1. trigonal Ga6PAs5 (P3m1), substitutional Be on the Ga site (Be_Ga) (site 3 of 6), 1 of 18 replaced: DFT-LDA cell parameter a 3.925 Å, length of lattice vector c 19.15 Å, average distance from the impurity site to the 4 nearest atoms 2.225 Å, relative change in mean atomic volume -1.667 %
2. A-type Sc2O3: PET-OMat-S+D3(BJ) (machine-learned potential) mean atomic volume 11.0 A^3/atom [experiment: Sc2O3 (Ia-3): volume = 11.89 Å³/atom (296 K, diffraction)]
3. rhombohedral ordered CdS0.25Se0.25Te0.5 (R3m): r2SCAN meta-GGA cell parameter a 4.444 Å, length of lattice vector c 43.56 Å
4. monoclinic VFeSi2 (100) surface (P21), slab thickness = 9.1 Å: DFT (PBEsol) (remark: doubtful) electronic DOS in a window of about ±0.2 eV centered on the Fermi energy 1.031 states/eV per atom
5. WMoC (P3m1): vdW-DF electronic DOS in a window of about ±0.2 eV centered on the Fermi energy 0.466 states/eV per atom, average v_F 6.537 10⁵ m/s
6. hexagonal W3NbSe8 (P-6m2), substitutional I on the Se site (I_Se) (site 2 of 4), 1 of 24 replaced: optB88-vdW electronic DOS in a window of about ±0.4 eV centered on the Fermi energy 0.291 states/eV per atom
7. Ru (Fm-3m): DFT (PBEsol) electronic DOS in a window of about ±0.2 eV centered on the Fermi energy 1.052 states/eV per atom, average v_F 6.929 10⁵ m/s
8. CsCl-type TiCo (110) surface, slab thickness = 6.3 Å: DFT (PBE) largest atomic spin magnetic moment 0.406 μ_B
9. trigonal ordered In0.5Al0.5N (P3m1), substitutional Ga on the Al site (Ga_Al) (site 1 of 3), 1 of 9 replaced: DFT (PBE) cell parameter a 3.349 Å, length of lattice vector c 16.48 Å, average distance from the impurity site to the 4 nearest atoms 2.038 Å, relative change in mean atomic volume 0.516 %
10. rock-salt CsCl (001) surface, slab thickness = 13.8 Å: DFT (PBE) calculated energy gap 4.64 eV [experiment: bulk CsCl (CsCl type, Pm-3m): band gap = 8.3 eV (mostly low-temperature values)]
11. hexagonal WSeTe (P63mc), substitutional As on the Te site (As_Te), 1 of 8 replaced: MACE-MPA-0+D3(BJ) (machine-learned potential) ΔE_sub -0.13 eV
12. monoclinic ordered Zr0.5Ti0.5Cu (Cm), substitutional Ag on the Ti site (Ag_Ti) (6-fold site), doped with 16.7% silver: DFT (PBEsol) cell parameter a 6.203 Å, lattice parameter b 8.246 Å, length of lattice vector c 4.921 Å, average distance from the impurity site to the 6 nearest atoms 2.710 Å, relative change in mean atomic volume -0.031 %
13. SnGe2STe2 (Cm), (010) surface, 6.3 Å film: DFT (PBE) ionization potential (IP) 4.76 eV
14. HfMoSi (Pnma), (001) surface, 8.2 Å film: DFT (PBE) surface energy σ 2.41 J/m2
15. rhombohedral GaS (R-3m): rev-vdW-DF2 mean atomic volume 21.8 A^3/atom [experiment: GaS (P63/mmc): volume = 21.57 Å³/atom (diffraction)]
16. triclinic InScSiGeO7 (P1), substitutional P on the O site (P_O) (site 2 of 7), 1 of 21 replaced: DFT-LDA (remark: doubtful: it includes the strain energy of another functional's geometry) ΔE_sub 5.92 eV
17. orthorhombic Ni2Pt (100) surface (Immm), slab thickness = 4.0 Å: DFT (PBE) (remark: doubtful) electronic DOS in a window of about ±0.2 eV centered on the Fermi energy 1.754 states/eV per atom
18. NbC, (001)-oriented film, ca. 9 Å thick, outermost niobium exchanged for hafnium: r2SCAN meta-GGA electronic DOS in a window of about ±0.2 eV centered on the Fermi energy 0.260 states/eV per atom
19. tetrataenite (FeNi), (101) slab, slab thickness = 12.3 Å: DFT (PBE) work function 4.87 eV
20. InGaSSe (R3m): PBE+D3(BJ) cell parameter a 3.820 Å, length of lattice vector c 23.98 Å
21. L21 SnCo2Ti: r2SCAN meta-GGA (remark: doubtful) electronic DOS in a window of about ±0.2 eV centered on the Fermi energy 0.209 states/eV per atom, degree of spin polarisation around E_F 99.63 %
22. GaSe, sheet: HSE06 hybrid DFT calculated widest band gap in the vicinity of the Fermi level 3.071 eV, calculated highest occupied to lowest unoccupied eigenvalue gap 3.071 eV
23. Pb2SeTe (R-3m), (11-20) surface, 6.7 Å film: LAK (remark: doubtful: the gap is so narrow that the bands may be crossed or inverted) calculated direct band gap 0.398 eV [experiment: bulk PbSe0.5Te0.5 (alloy, Fm-3m): band gap = 0.3 eV (300 K, optical gap)]
24. hexagonal Al3Ag (11-20) surface (P-6m2), slab thickness = 13.0 Å: r2SCAN meta-GGA surface energy σ 1.02 J/m2